Computed values

Compound, Symmetry, System, Theory, Theoretical band gap [eV], measured
calcite-type gallium borate, R3̄c, +1% biaxial strain parallel to (101̄0), HSE06@PBE, 5.92, -
ordered In₂.₅Ga₀.₅N₂As, P31m, -, BLYP, 0.00, -
hexagonal La2O3, P-3m1, +1.5% biaxial strain in the (0001) plane, revPBE, 3.77, unstrained La2O3 (P-3m1): band gap = 6.0 eV
ordered Cd₀.₅Zn₀.₅Te₀.₅Se₀.₅, R3m, -, PBEsol, 0.65, -
ZnZr₂, I4/mmm, -, RPBE, 0.00, -
BiSbS₃, -, "atomically thin sheet, uniaxial strain of -1.5% in the sheet plane, transverse to the shortest primitive vector", HSE06@PBE, 1.41, -
Ca₂PCl, P3m1, -, HSE06@PBE, 2.73, -
ordered Cd₀.₅Mg₀.₅Cl₂, -, "atomically thin sheet, both in-plane lattice constants changed by +0.8%", RPBE, 4.20, -
Mg2ZrTiO6, P4mm, -, HSE06, 4.32, -
Na₄BaN₂, I4₁/amd, -, PW91, 0.00, -
MgLaScO₄, I4mm, at 8 gigapascals, LAK, 3.31, -
InTe (indium monotelluride), -, "atomically thin sheet, cell parameters taken from InSe", HSE06, 1.92, -
RbAu3Se2, P-3m1, +1.2% biaxial strain in the (0001) plane, LDA+SOC, 0.94, -
ordered Si₀.₅Ge₀.₅, P6₃mc, -1.5% biaxial strain parallel to (0001), GW (G0W0@PBE), 0.71, "Si0.5Ge0.5 (alloy, amorphous): optical gap = 1.43 eV (film, hydrogenated a-Si,Ge:H, about 50 at.% Ge, magnetron sputtered, Tauc plot)"
Ga2AlSb3, Imm2, -, rSCAN, 0.82, -
Ba₂ZrSnO₆, Fm3̄m, cell parameters taken from Ba₂TiSnO₆, WC, 4.77, "unstrained BaZr0.5Sn0.5O3 (alloy, Pm-3m): band gap = 4.2 eV (UV-vis diffuse reflectance at room temperature)"
β-quartz silica, -, -3% biaxial strain parallel to (0001), HSE06@PBE, 7.42, "unstrained SiO2 (quartz, P3121): band gap = 9.0 eV (approximate)"
MgZnAsCl, P3m1, -, r2SCAN, 0.00, -
BaPbO₂, Pma2, uniaxial strain ε = +2% along [100], HSE06@PBE, 2.44, -
SiCO₄, C2, at 7.5 gigapascals, PBE, 4.54, -
HfGe3O8, C2/m, -, PBE, 1.60, -
IrRh, Pmmm, -, TPSS, 0.00, -
IrCo3Si4, R3, +1.5% shear strain between [0001] and [1-100], PBE, 0.00, -
LuTaO4, P-4m2, -, r2SCAN, 2.54, -
ordered ZnTe₀.₅S₀.₅, P4̄m2, -, HSE06, 1.96, ZnTe0.5S0.5 (alloy): band gap = 2.36 eV
cubic SrTiO3, Pm-3m, -, WC, 1.83, "band gap = 3.25 eV (perovskite, ellipsometry)"
ordered HgGa₀.₅Al₀.₅O₂, P3̄m1, -, PBEsol, 0.00, -
MgSiAs₂ (magnesium silicon arsenide), Pna2₁, -, WC, 1.30, MgSiAs2 (I-42d): band gap = 1.83 eV
Ag3Cu2NiSn2, Pmm2, -1.5% biaxial strain in the (001) plane, r²SCAN+rVV10, 0.00, -
ordered In₀.₅Ga₀.₂₅Al₀.₂₅N, P3m1, -, PBEsol, 0.41, -
VCo₂PdSi₂, P2₁/m, cell parameters taken from VCo₂NiSi₂, PBE, 0.00, -
HfO₂ (hafnium oxide), P4₂/mnm, cell parameters taken from WO₂, HSE06, 3.68, unstrained HfO2 (phase not stated): band gap = 5.8 eV (approximate)